First-principles data

Experimentally, unstrained Rb2PdC2 (P-3m1) has a volume of 26.30 Å³/atom (diffraction). With AM05, we obtain for Rb2PdC2 (P-3m1) (+1.5% biaxial strain in the (0001) plane) a volume per atom of 27.3 Å3/atom. Calculations on orthorhombic Ba₂BiNbO₆ (No. 25) with AM05 (remark: doubtful: it includes the strain energy of another functional's geometry) yield an E_f of -2.34 eV/atom. In the lab, Nb2N (P-31m) shows a = 5.267, c = 4.988 Å (β). In the lab, Nb2N (phase not stated) shows a density of 8.08 g/cm³. Calculations on beta-niobium subnitride (No. 162) with DFT-PBEsol yield a lattice constant a of 5.260 angstrom, a cell length c of 4.947 angstrom, a D_calc of 8.397 g/cc and an avg. NN distance rNN of 2.145 angstrom. Calculations on Li8GeO6 (R-3) (+1.6% biaxial strain in the (0001) plane, other dimensions held) with DFT-PBE (remark: doubtful) yield a hole effective mass mh* harmonically averaged over directions of 1.373 m₀. With PW91, we obtain for rhombohedral PdIr (No. 166) (biaxially strained by +2.4% in the (0001) plane) (remark: doubtful: the average over energy may be far from the value at the Fermi level itself, and can even change the other way) a density of states N(E) averaged over approximately EF ± 0.2 eV of 1.181 states/eV per atom. With r²SCAN+rVV10, we obtain for Fe2OSe (P4/mmm) (remark: not the ground state) a net spin moment of 1.91 μ_B/atom. With PBE+D4, we obtain for InGa3Se2S2 (P3m1) (at 2 GPa) a calculated minimum direct energy gap of 0.976 eV. Calculations on monoclinic NbMoCN (No. 5) with DFT (LDA) yield a density of states N(E) averaged over approximately EF ± 0.2 eV of 0.173 states/eV per atom. With LAK, we obtain for trigonal CrTiVN₃ (No. 164) (lattice parameters set to CrTiNbN₃ values) a density of states N(E) averaged over approximately EF ± 0.4 eV of 0.560 states/eV per atom, a spin polarization P close to the Fermi level of 46.85 % and a highest spin moment of any atom of 2.743 μ_B. With DFT (r2SCAN), we obtain for Sn (R-3) a density of states N(E) averaged over approximately EF ± 0.2 eV of 0.138 states/eV per atom and a ΔE relative to P63/mmc of 82.23 meV atom⁻¹. As measured, Mg (P63/mmc) has a Poisson's ratio of 0.29 (polycrystal, 295 K), a transverse speed of sound of 3.05 km/s (polycrystal, 295 K) and a Debye temperature of 406 K. As measured, Mg (phase not stated) has a longitudinal speed of sound of 5.77 km/s (polycrystal, drawn and annealed). Calculations on rhombohedral elemental magnesium (No. 166) with DFT-PBEsol yield a second-order elastic constant C33 of 67.64 GPa, a second-order elastic constant C44 of 18.28 GPa, a Poisson's ratio (Hill) of 0.277, a longitudinal wave velocity of the polycrystalline aggregate of 5.985 km s⁻¹, a vt (polycrystal) of 3.323 km s⁻¹ and an elastic Debye temperature θD of 390.2 K. With PBE+U, we obtain for triclinic Rb₆FeGe₂O₈ (No. 2) a highest spin moment of any atom of 3.720 μ_B. With WC, we obtain for MnFe2Co (P3m1) a density of states N(E) averaged over approximately EF ± 0.2 eV of 1.316 states/eV per atom and a mean magnitude of the group velocity on the Fermi surface of 2.803 10⁵ m/s. With DFT-PBE, we obtain for TiSiC2 (P63mc) an E_f of -0.14 eV/atom. With PET-MAD-S 1.6 (machine-learned potential), we obtain for rhombohedral ordered Ga₀.₆Al₀.₄Sb (No. 160) (biaxially strained by +3% in the (0001) plane) a strain-induced change in total energy of 16.93 meV atom⁻¹ and an avg. in-plane stress (+ = tension) of 3.037 GPa. In experiments on Li2AgIn (F-43m), the volume is 17.74 Å³/atom (diffraction). Calculations on cubic Li₂AgIn (No. 216) with DFT (r2SCAN) yield a volume per atom of 17.6 Å3/atom. Calculations on CdPO3 (R3) with DFT (LDA) (remark: doubtful) yield an electron band mass of 1.71 m₀. Calculations on perovskite potassium metatantalate (biaxially strained by +0.8% in the (111) plane) with DFT-PBEsol (remark: doubtful) yield a lowest Γ-point phonon frequency excluding acoustic modes (imaginary reported as negative) of 50.62 cm^-1. With PBE+D3(BJ), we obtain for hexagonal PNbC₂ (No. 186) (at a pressure of 1 GPa) a calculated band gap Eg of 0.00 eV. When K2Au4CdS4 (Ibam) is measured, a = 6.973, b = 10.568, c = 14.69 Å (diffraction, on the paper's own axes). With DFT-PBE, we obtain for K2Au4CdS4 (Ibam) (+0.5% biaxial strain in the (010) plane) a lattice constant a of 7.123 angstrom, a b-axis length of 10.82 angstrom, a cell length c of 14.91 angstrom, a D_calc of 6.397 g/cc, an avg. NN distance rNN of 2.537 angstrom and a shortest S nearest-neighbour distance of 2.327 angstrom. Calculations on rhombohedral ordered Sn₀.₅Ge₀.₂₅Si₀.₂₅ (No. 160) with DFT (LDA) yield a calculated band gap Eg of 0.00 eV. With PBE+D3(BJ), we obtain for hexagonal indium(II) sulfide (No. 194) a modulus of rigidity (Hill average) of 16.29 GPa, a Young's modulus E in the Hill approximation of 41.37 GPa, a second-order elastic constant C11 of 74.15 GPa, a second-order elastic constant C12 of 24.75 GPa and a second-order elastic constant C13 of 13.41 GPa. With HSE03, we obtain for a sheet of ordered MoSe₁.₅S₀.₅ a calculated band gap Eg of 1.78 eV. With DFT (LDA), we obtain for monoclinic Ti₂IrPtSi₄ (No. 6) (biaxially strained by -1.5% in the (100) plane) a maximum distance from Ti to its first-shell neighbors of 3.038 angstrom and a lattice strain perpendicular to the (100) planes of 1.424 %.